GLLB-SC gives Ca2 Cl2 Te1 [P-3m1] a theoretical electronic band gap of 4.9 eV. r2SCAN predicts that MgHgS2 [R3m] has a theoretical electronic band gap of 1.1 eV. LDA predicts that CaCu2SiSe4 [I-42m] has a theoretical electronic band gap of 1.1 eV. HSE06 gives La1 N1 S2 Sc2 [P-3m1] a theoretical electronic band gap of 0.0 eV. LDA (VWN) predicts that Bi2 S1 Sb2 Se1 Te4 [P2/m] (remark: doubtful: the gap is so narrow that the bands may be crossed or inverted) has a theoretical electronic band gap of 0.1 eV. HISS+SOC predicts that Ba1 F6 Nb1 Ta1 [P312] has a theoretical electronic band gap of 0.4 eV. HISS+SOC gives As3 Ga5 P1 Sb1 [R3m] a theoretical electronic band gap of 0.6 eV. HSE06 predicts that beta-CuCNS [P6_3mc] (+0.5% biaxial strain in the (10-10) plane) has a theoretical electronic band gap of 3.2 eV. Measurements on unstrained CuCNS (P63mc) find a band gap of 3.6 eV. r²SCAN+rVV10 gives FeB-type TiSi [Pnma] a theoretical electronic band gap of 0.0 eV. In experiments on it, the band gap is 0 eV (metallic, no gap). rVV10 predicts that Be4 O1 Te3 [P-43m] has a theoretical electronic band gap of 0.0 eV. GW (G0W0@r²SCAN) predicts that C2 Cu1 N3 [Cmcm] has a theoretical electronic band gap of 3.4 eV. HSE06 predicts that Be2 Bi1 Ge2 P3 [C2] has a theoretical electronic band gap of 0.8 eV. HSE06 predicts that Ge1 P1 Ta1 [P4/nmm] has a theoretical electronic band gap of 0.0 eV. GW (G0W0@r²SCAN) predicts that Bi2 Ca1 Hf1 O6 [R3] has a theoretical electronic band gap of 4.5 eV. HSE06 gives Al1 As3 Ga3 P1 [Pmm2] a theoretical electronic band gap of 1.9 eV. HSE06 predicts that antiperovskite Fe3ZnC has a theoretical electronic band gap of 0.0 eV.